First-principles data

Within PBE+D3(BJ), WMo3Se3Te5 in Pm, No. 6 is found to have a near-Fermi-level density of states (DOS, window half-width ≈ 0.4 eV) of 0.325 states/eV per atom.
Within PBE+D3(BJ), a sheet of Bi3SbTe6 in Cm (2 layers) (remark: doubtful) is found to have a conduction band minimum below the vacuum level of 4.36 eV.
niobium monoarsenide (NbAs) in I41md, No. 109 was studied in PBE, where its cell volume per atom equals 17.7 Å³/atom. In experiments on it, the volume is 17.39 Å³/atom (diffraction).
GeSnO4 in Cmmm, No. 65 was studied in PBE, where its cell volume per atom equals 11.5 Å³/atom.
Within rev-vdW-DF2, boron nitride (BN) in P-6m2, No. 187 is found to have an a of 2.512 angstrom, a c lattice constant of 6.521 angstrom, a crystal density of 2.312 g cm⁻³, a mean NN distance of 1.450 angstrom and a mean interlayer distance of 3.261 angstrom. Measurements on it find a = 2.504, c = 6.661 Å (α, hexagonal). Measurements on BN (cubic, F-43m) find a density of 3.48 g/cm³ (theoretical full density).
Within LDA (VWN), WMo in Cmmm, No. 65 is found to have a near-Fermi-level density of states (DOS, window half-width ≈ 0.2 eV) of 0.548 states/eV per atom and an average Fermi velocity of 7.777 10⁵ m/s.
face-centered cubic cobalt metal(3 1 1) (13.8 Å thick film) was studied in PBE, where its spin polarization near the Fermi level equals -73.45 % and its highest spin magnetic moment among all atomic sites equals 1.929 μ_B.
ZrTiHf2C2N2 in P4/mmm, No. 123 was studied in PBEsol, where its near-Fermi-level density of states (DOS, window half-width ≈ 0.4 eV) equals 0.259 states/eV per atom.
Sn3S2Se4 in Cm, No. 8 was studied in PBEsol (remark: doubtful: it includes the strain energy of another functional's geometry), where its formation energy per atom equals -0.38 eV atom⁻¹.
Within PBE, h-ScN in P63/mmc is found to have a cell volume per atom of 13.5 Å³/atom. As measured, ScN (Fm-3m) has a volume of 11.39 Å³/atom (diffraction).
Within PET-OMAD-S (machine-learned potential), TiPdSi2 in Pmn21, No. 31 is found to have a compression modulus of 157 GPa.
Within PET-OMAD-S+D3(BJ) (machine-learned potential), a two-dimensional (2D) nanosheet of BiSbSe3 in C2/m, No. 12 (1-layer-thick film) is found to have a cleaving energy of 0.68 J/m².
baddeleyite-type TaNO was studied in BLYP (remark: doubtful: it includes the strain energy of another functional's geometry), where its formation energy per atom equals -1.92 eV atom⁻¹.
Within PBEsol, the (001) surface of ThGeO4 in I41/a (8.6 Å film) is found to have a surface energy of 1.01 J/m².
Na2Au(1 0 0) in I4/mcm, No. 140 (14.8 Å thick film) was studied in PBE (remark: doubtful), where its near-Fermi-level density of states (DOS, window half-width ≈ 0.2 eV) equals 0.324 states/eV per atom.
CoNiSi2(0 0 1) in P21, No. 4 (4.4 Å thick film) was studied in AM05, where its work function φ equals 4.64 eV.